Calculated properties

r²SCAN, from the Fermi surface run on rhombohedral RbSn₂P₂ (No. 166) finished: average plasma frequency ω_p = 2.15 eV
r²SCAN+U run on rhombohedral LiCo₄GaO₈ (No. 166) finished: Γ_4ph/Γ_total of heat-carrying phonons at room temperature (r2SCAN+U, BTE) = 1.7 %
r²SCAN+D4 run on rhombohedral Nb₂Si₂P₅ (No. 160) finished: mass density = 3.96 g/cm3, signed distance to the hull of all other phases (positive above) = 47 meV per atom, total DOS at the Fermi energy = 0.37 per eV per atom
linear response in r²SCAN run on orthorhombic RuGe (No. 62), spin-orbit: if heavy finished: λ_ep = 0.40
r²SCAN+rVV10 run on Hg2Ta3Se6 (Pc) finished: formation energy per atom = -0.76 eV atom⁻¹
perturbation theory (r²SCAN) run on orthorhombic Cu₂CdSiTe₂Se₂ (No. 42) finished: electronic dielectric constant supplied to AMSET = 9.8
r2SCAN meta-GGA run on hexagonal Mg₆B₂N (No. 187) finished: mass density = 2.16 g/cm3, signed distance to the hull of all other phases (positive above) = 55 meV per atom, energy of cohesion = 3.32 eV atom⁻¹, total DOS at the Fermi energy = 0.20 per eV per atom
Boltzmann equation in PET-MAD, on a structure that the potential relaxed and DFT didn't run on monoclinic AgBiS₂ (silver bismuth sulphide) (No. 15), temperature: 300 finished: fractional contribution of the wave-like channel to κ_ph at room temperature from the BTE using a machine-learning potential (MLP) = 45.74 %, MLIP-BTE ratio of four-phonon to total scattering for heat-conducting modes at room temperature = 23.4 %, κ-weighted median phonon MFP (MLIP, BTE, 300 K) = 3.8 nm, lattice contribution to the a-axis thermal conductivity at room temperature (MLFF + BTE) = 0.51 W/(m·K), κ_L along b at room temperature (BTE, MLIP) = 0.60 W/(m·K), MLIP-based BTE lattice thermal conductivity along c at room temperature = 0.67 W/(m·K); vs measured: AgBiS2 (phase not stated): thermal conductivity = 0.68 W/(m K) (298 K, lattice part, n-type)
r2SCAN meta-GGA run on trigonal TiW₃Re₂ (No. 164) finished: shear modulus = 154 GPa, Young's modulus = 396 GPa
r²SCAN's bands fitted to HSE06's (without spin-orbit coupling) run on tetragonal GaP (gallium monophosphide) (No. 136), temperature: 300, bands: hse06, doping: 19 finished: input band gap at the HSE06 level (below zero for overlapping bands) = 1.86 eV
r²SCAN+rVV10 run on orthorhombic Sc₂TeS₂ (No. 71) finished: κ_ph,a (300 K, r2SCAN BTE) = 7.38 W/(m·K), b-axis lattice thermal conductivity at room temperature from the Boltzmann transport equation with r2SCAN = 8.01 W/(m·K), c-axis lattice thermal conductivity at room temperature from the Boltzmann transport equation with r2SCAN = 4.66 W/(m·K), mean free path above which phonons carry half of the heat at room temperature (Boltzmann transport, r²SCAN) = 24.1 nm, mean κ_lat at room temperature with no phonon–isotope scattering (r2SCAN phonon BTE) = 6.76 W/(m·K), 4-phonon to total scattering rate ratio τ_4ph⁻¹/τ_tot⁻¹ for heat-carrying modes at room temperature (r2SCAN with dispersion correction) = 19 %
r2SCAN meta-GGA run on orthorhombic CuSi₂N₃ (No. 36) finished: mass density = 4.52 g/cm3, signed distance to the hull of all other phases (positive above) = 136 meV per atom, energy of cohesion = 5.46 eV atom⁻¹
r2SCAN meta-GGA run on orthorhombic ZnTcO₃ (No. 29) finished: shear modulus = 84 GPa, Young's modulus = 223 GPa
r²SCAN+rVV10 run on monoclinic RuN₃Cl₂ (60-5) surface (No. 12) finished: E_surf = 0.09 J m-2
HSE06 hybrid DFT run on orthorhombic KCuO₂ (potassium cuprate(III)) (No. 47), temperature: 300 finished: maximum directional lattice thermal conductivity κ_lat at room temperature (BTE with HSE06 force constants) = 27.82 W/(m·K), orientation-averaged phonon thermal conductivity at room temperature excluding phonon-isotope scattering (BTE with the HSE06 hybrid functional) = 11.10 W/(m·K), fraction of the scattering of heat-carrying phonons arising from four-phonon (4ph) processes in an HSE06 Boltzmann transport calculation at room temperature = 20.0 %, cutoff MFP giving half of the total lattice thermal conductivity at room temperature by the BTE with the HSE06 hybrid functional = 10.0 nm, lattice thermal conductivity along the a axis at room temperature from the Boltzmann transport equation with HSE06 = 27.82 W/(m·K), b-axis lattice thermal conductivity at room temperature (HSE06, phonon BTE) = 2.44 W/(m·K)
HSE06 hybrid DFT run on orthorhombic GeAs₂ (germanium diarsenide) (No. 26) finished: computed E_gap = 1.76 eV; vs measured: GeAs2 (Pbam): band gap = 1.06 eV